formula & symmetry & system & method & result & experiment \\
\hline
Tb5YN4 & P-3m1 & - & GGA-PBEsol & mean atomic volume 18 Å³/atom & - \\
Na5LiB6O12 & C2 & - & r²SCAN & bulk modulus K 54 GPa & - \\
monoclinic W-Ni-Ir compound W5NiIr4 & P21/m, No. 11 & - & r²SCAN & mean atomic volume 15 Å³/atom & - \\
rock-salt ScSe & Fm-3m, No. 225 & - & LDA & spin-fluctuation repulsion μ_s 0.14 & - \\
Pb2SnAs2 & R-3m & - & r²SCAN, from the Fermi surface & average Drude plasma frequency calculated with r2SCAN 3.86 eV & - \\
hexagonal ZrN (zirconium nitride) & P63/mmc, No. 194 & - & HSE & mean atomic volume 12 Å³/atom & ZrN (Fm-3m): volume 11.99 Å³/atom (diffraction) \\
HgInSbTe & P3m1 & - & r²SCAN & ΔE_f -0.2 eV/atom & - \\
tetragonal Li2AgTaTe4 (lithium silver tantalum telluride) & P-42m, No. 111 & - & Boltzmann equation in the hybrid HSE06 & κ_C/(κ_P + κ_C) at 300 K (phonon BTE, HSE06) 4.75 %; HSE06 Boltzmann-transport lattice thermal conductivity anisotropy (highest/lowest direction) at 300 K 4.54; lowest principal lattice thermal conductivity (LTC) at 300 K from an HSE06 phonon BTE calculation 0.77 W/m·K; mean relative phonon linewidth at 300 K (HSE06) 4.1 %; HSE06-BTE ⟨κ_l⟩ at 300 K 1.67 W/m·K & - \\
tetragonal LiGaO2 (lithium gallium oxide) & I-42d, No. 122 & temperature: 300 & r²SCAN & lattice thermal conductivity along the most conductive direction at 300 K (BTE, r2SCAN) 32.27 W/m·K; average lattice thermal conductivity κ_L at 300 K without isotope scattering (Boltzmann transport equation, r2SCAN) 25.44 W/m·K; relative weight of four-phonon processes in the scattering of heat-conducting phonons at 300 K (r2SCAN Boltzmann transport) 4.0 %; Λ at κ_cum/κ_L = 0.5 (r2SCAN phonon BTE, 300 K) 78.3 nm; BTE-calculated LTC along the a axis at 300 K using r2SCAN 21.09 W/m·K; κ_lat,b (300 K, BTE, r2SCAN) 21.09 W/m·K & LiGaO2 (Pna21): thermal conductivity 17 W/(m K) (single crystal, 295 K, 3-omega) \\
orthorhombic MgAlAsSe & Pmm2, No. 25 & - & HSE & computed minimum direct band gap 2.35 eV; computed band gap in the presence of spin-orbit coupling 2.28 eV; ρ 3.47 g/cm³; E_compound − E_competing phases 25 meV atom⁻¹ & - \\
hexagonal TiNbB4 (titanium niobium boride) & P6/mmm, No. 191 & - & r²SCAN & ΔE_f -1.0 eV/atom & - \\
orthorhombic Bi2SeS2 & Pnma, No. 62 & - & r²SCAN+rVV10 & magnetic moment 0.0 μB/atom & - \\
orthorhombic Cu2BeSiS4 & Pmn21, No. 31 & - & r²SCAN & ρ 3.66 g/cm³; E_compound − E_competing phases 22 meV atom⁻¹; atomisation energy per atom 4.22 eV/atom & - \\
TlAgGeTe3 & P4/mcc & - & r²SCAN & bulk modulus K 17 GPa & - \\
SrSc2O4 & Pnma & - & r²SCAN & ΔE_f -3.6 eV/atom & - \\
orthorhombic TlMnAuO5 (thallium manganese gold oxide) & Pbam, No. 55 & - & r²SCAN+U & computed minimum direct band gap 0.26 eV; computed band gap in the presence of spin-orbit coupling 0.24 eV & - \\